Simulation summary

formula  symmetry  system  observed  method  volume per atom [Å³/atom]
antiperovskite Ba3SnO  Pm-3m  -  volume = 32.34 Å³/atom (diffraction)  GGA-PBEsol  31
BiAlF₆  R3̄, no. 148  -  -  r²SCAN  14
KNa₂BN₂  I4/mmm, no. 139  -  -  HSE  15
InCdSb  P63mc  -  -  rSCAN  28
ScTiN  P6̄m2, no. 187  -  -  LDA  13
AlIn₂B₂As₅  Cm, no. 8  -  -  GGA-PBEsol  20
MgMnCu₄Si₂S₈  Pm, no. 6  -  -  GGA-PBEsol  18
zincblende BeS  F4̄3m, no. 216  at 3 GPa  -  GGA-PBEsol  14
CaGeF₆  R3̄, no. 148  -  -  HSEsol+SOC  15
ordered Ba₀.₈Ca₀.₂Te  I4/mmm, no. 139  -  -  r²SCAN  42
RbPbIrH₆  P3m1, no. 156  -  -  GGA-PBEsol  14
Nb₃Mo₅  Fmmm, no. 69  -  -  PET-MAD-S 1.6 (machine-learned potential)  17
ZrRuAl  Cmcm, no. 63  -  -  HSE  17
Au₃Cu₅  Cmmm, no. 65  -  -  HSE  14
CSi₁₁  Pmm2, no. 25  -  -  LDA  18
kesterite Cu₂ZnGeS₄  -  -  -  GGA-PBEsol  18
PdCoO₂ delafossite  -  +1.6% biaxial strain in the (10-10) plane  -  HSEsol+SOC  10
VMn₃In₂C₂  P3m1, no. 156  -  -  r²SCAN  13
BaAuGe3  I4mm  -  -  LDA  22
ScGaAlN₃  I4mm, no. 107  +4.5% biaxial strain in the (110) plane  -  HSE  10
Al₄N₃As  Cm, no. 8  -  -  PET-OMat-S (machine-learned potential)  13
In₂GaAl₃P₆  P3m1, no. 156  -  -  r²SCAN  22
B₄PAsSb₂  R3m, no. 160  -0.5% uniaxial strain along [11-20]  -  LDA  15
MgZnHg₄S₅Se  Cm, no. 8  -  -  PET-OMAD-S (machine-learned potential)  24